First-principles data

PBEsol gives RbTaF6 in Fm-3m, cubic (ε_[001] = +2%, uniaxial) (remark: without LO-TO splitting) a maximum zone-center phonon frequency (no LO-TO splitting) of 678 cm^-1.

r2SCAN predicts that Cu2SnSiS4 in I-42m, tetragonal (lattice parameters set to Cu2CoSiS4 values) has an average nearest-neighbor distance ⟨dNN⟩ of 2.180 Å and a ⟨dNN⟩ (Sn site, 4-fold coordination) of 2.605 Å.

r2SCAN predicts that CaAl2B2O7 in R32, rhombohedral (remark: doubtful) has a harmonic mean of the directional hole effective masses of 4.307 m_e.

PET-MAD-S 1.6 (machine-learned potential) gives Ge5Sn3C6 in Cm, monoclinic a lowest Γ-point phonon frequency excluding acoustic modes (imaginary reported as negative) of 39.48 cm^-1.

PBEsol+DMFT gives CrRh2 in P63/mmc, hexagonal (under biaxial strain of +1% in the (11-20) plane) a largest paramagnetic-state d-shell local moment at long times of 0.364 μ_B, a highest instantaneous on-site magnetic moment of the d electrons of 2.117 μ_B and a quasiparticle mass enhancement factor m*/mb of 1.293.

PBEsol predicts that Ta4AuC2S in P-6m2 has an elastic constant C33 of 351.3 GPa, an elastic constant C44 of 126.2 GPa, a Poisson's ratio νH in the Hill approximation of 0.299, a longitudinal sound velocity vl (polycrystalline) of 5.113 km s⁻¹, a vt (polycrystal) of 2.740 km s⁻¹ and a θD from the mean sound velocity of 379.2 K.

PET-OMat-S (machine-learned potential) predicts that TaPt in P4/mmm, tetragonal has a lowest Γ-point phonon frequency excluding acoustic modes (imaginary reported as negative) of 113.6 cm^-1.

rVV10 predicts that Si2SeS3 in P-3m1, trigonal has an enthalpy of formation of -0.51 eV per atom.

PET-OMat-S (machine-learned potential) gives MoRu4Co in R3, rhombohedral a lowest Γ-point phonon frequency excluding acoustic modes (imaginary reported as negative) of 145.9 cm^-1.

PET-OMAD-S (machine-learned potential) gives Mo2SnC in P-6m2, hexagonal (remark: without LO-TO splitting) a maximum zone-center phonon frequency (no LO-TO splitting) of 629 cm^-1.

HSE06 predicts that YLaAl4 in F-43m, cubic (lattice parameters set to YScAl4 values) has a theoretical energy gap of 0.00 eV.

HSE06 predicts that NbTi3Si4 in Pm, monoclinic has an electronic DOS in a window of about ±0.2 eV centered on the Fermi energy of 0.370 states/eV per atom.

Measurements on unstrained ScNbO4 (monoclinic wolframite-type, P2/c) find a band gap of 4.8 eV (powder, UV-vis diffuse reflectance). AM05 gives ScNbO4 in Cmc21, orthorhombic (under biaxial strain of +0.8% in the (001) plane) a theoretical energy gap of 2.64 eV.

PBEsol predicts that SnPtS4 in Imma, orthorhombic has a theoretical energy gap of 0.65 eV.

GW (G₀W₀@HSE06) predicts that GaBP2 in P-4m2, tetragonal (ε_[100] = +1.6%, uniaxial) has a theoretical energy gap of 1.56 eV.

HSE06 predicts that Zr2VSi2Ge in Cmmm, orthorhombic has a net spin moment of 0.16 μB per atom.

MACE-MPA-0 (machine-learned potential) predicts that La2NiZn in R3m, rhombohedral (remark: doubtful: it relaxed to a cell whose proportions differ from the given one's by over 8%) has an enthalpy of formation of -0.25 eV per atom.

rVV10 gives HfSn4S3Se7 in P3m1, trigonal a polycrystalline shear modulus in the Voigt-Reuss-Hill approximation of 19.05 GPa, a Hill Young's modulus EH of 48.43 GPa, an elastic constant C11 of 101.8 GPa, an elastic constant C12 of 29.03 GPa and an elastic constant C13 of 17.07 GPa.

BLYP gives Ca2AuMg in P4/mmm, tetragonal (lattice parameters set to Ca2AuAg values) an electronic DOS in a window of about ±0.2 eV centered on the Fermi energy of 0.814 states/eV per atom and an average electron speed at the Fermi level of 4.651 10⁵ m/s.

LDA gives Y2In in P63/mmc, hexagonal (uniaxial [1-100] strain of +2.4%, laterally clamped) an electronic DOS in a window of about ±0.2 eV centered on the Fermi energy of 1.410 states/eV per atom.

r2SCAN gives Ti2PtAg in P4/mmm an enthalpy of formation of -0.40 eV per atom.

vdW-DF-C09 gives Ba2Ga3Sn in Pmm2, orthorhombic an electronic DOS in a window of about ±0.2 eV centered on the Fermi energy of 0.485 states/eV per atom.

vdW-DF-cx predicts that Cd3Mn3S2Se4 in P-3m1, trigonal (remark: not the ground state) has an electronic DOS in a window of about ±0.4 eV centered on the Fermi energy of 0.374 states/eV per atom, a spin polarization near the Fermi level of -10.31 % and a maximum spin magnetic moment on a single atom of 4.101 μ_B.

HSE06 predicts that Ag3Al in Cmmm, orthorhombic has an enthalpy of formation of -0.04 eV per atom.